DFT results

| compound | space group | system | method | remark | result | observed |
|---|---|---|---|---|---|---|
| CrO₃Pm | Pnma | - | DFT-r2SCAN | 4f moments left out | largest atomic moment 2.34 μB; magnetisation 0.00 T; lead of parallel spins over the best other order -51 meV per magnetic atom | - |
| hexagonal Y2O2S | P-3m1 | - | GW (G0W0@r2SCAN) | - | computed band gap 4.85 eV | band gap = 4.8 eV |
| IrLaO₃ | Pnma | - | DFT-r2SCAN | - | shear modulus 55 GPa; Young's modulus 150 GPa | - |
| Cd₂Hf₃S₈ | P4₃32 | - | r2SCAN+rVV10 | - | computed band gap 1.24 eV | - |
| NbSe₈Ti₄ | P3̄m1 | - | DFT-r2SCAN | - | density 5.43 g/cm³; energy above competing phases 48 meV/atom; cohesive energy 4.74 eV/atom; states at Fermi level 0.45 per eV per atom | - |
| GaNdO₄Sr | Cmcm | - | rev-vdW-DF2 | - | formation energy -2.84 eV per atom | - |
| lead(II) selenate | C2/c | - | an optimally tuned hybrid (PBE-based) | - | tuned share of exact exchange at short range 26.9 %; spread of the Wannier function that it's tuned on 0.93 Å² | - |
| SSeSn₂(100) surface | P2₁/m | - | r2SCAN+rVV10 | - | ionization energy 4.55 eV | - |
| Ca₂O₉Ti₅ | Pmm2 | - | r2SCAN+U | - | magnetic moment 0.00 μB per atom | - |
| Y6Mg3O2N2Se6F2 | P-1 | (111) surface | DFT-r2SCAN | on (111), next to N and Y | barrier to splitting gaseous H2 in r2SCAN 0.35 eV; barrier to splitting adsorbed H2 in r2SCAN 0.49 eV; transition-state energy for splitting H2 in r2SCAN 0.35 eV; energy of H2's fragments side by side in r2SCAN 0.04 eV | - |
| Ga₂Ge₃Os₃(001) surface | P4̄n2 | - | DFT-r2SCAN | - | surface energy 2.09 J/m² | - |
| half-Heusler HfIrSb | - | - | DFT-HSE06 | - | computed least direct gap 1.69 eV | - |
| Cr₂MgPd₅Pt₄ | P4/mmm | - | DFT-r2SCAN | - | magnetic moment 0.00 μB per atom | - |
| C₁₂In₇Nb₁₂Ta₁₂ | R3m | - | DFT-r2SCAN | - | density 10.87 g/cm³; energy above competing phases 10 meV/atom; cohesive energy 7.08 eV/atom; states at Fermi level 0.35 per eV per atom | - |
| Pd₆SnY | Fm3̄m | - | DFT-PBEsol | - | bulk modulus 163 GPa | - |
| Ag₂CdS₄Si | Pmn2₁ | - | r2SCAN+rVV10 | - | magnetic moment 0.00 μB per atom | - |